Computed values

Al1 Se1 Zr1 [No. 129] | PBEsol | formation energy from the elements: -0.91 eV per atom
AlB2-type titanium diboride [No. 191] | TM | formation energy from the elements: -1.14 eV per atom; vs measured: formation enthalpy -323.9 kJ/mol
eta-AuSn4 [Ccce], +0.8% biaxial strain in the (010) plane | HSE06 | volume per atom: 25.5 Å^3/atom; vs measured: unstrained AuSn4 (Aea2): volume 24.84 Å³/atom (diffraction)
K4Rb2Au4BrCl [I-4m2] | PBEsol+D3(BJ) (remark: doubtful: it includes the strain energy of another functional's geometry) | ΔH_mix relative to Rb6Au4BrCl (I4/mmm) and K6Au4BrCl (I4/mmm): 1.392 meV/atom
Ga2 Se2 Te1 [No. 109], uniaxial strain ε = -2% along [001] | r²SCAN (remark: without LO-TO splitting) | highest-frequency Γ mode without LO–TO splitting: 286 cm⁻¹
D019 Ti3Sn [P63/mmc] | HSE06 | volume per atom: 17.6 Å^3/atom
At1 Cu1 [No. 216] | HSE06 | a: 6.307 Å | ρ: 7.240 g cm⁻³ | mean nearest-neighbour distance: 2.731 Å
ω-iron [No. 191] | r2SCAN+SOC | magnetic moment: 2.82 μ_B/atom; vs measured: Fe (Im-3m): saturation moment per atom 2.22 μB (bulk)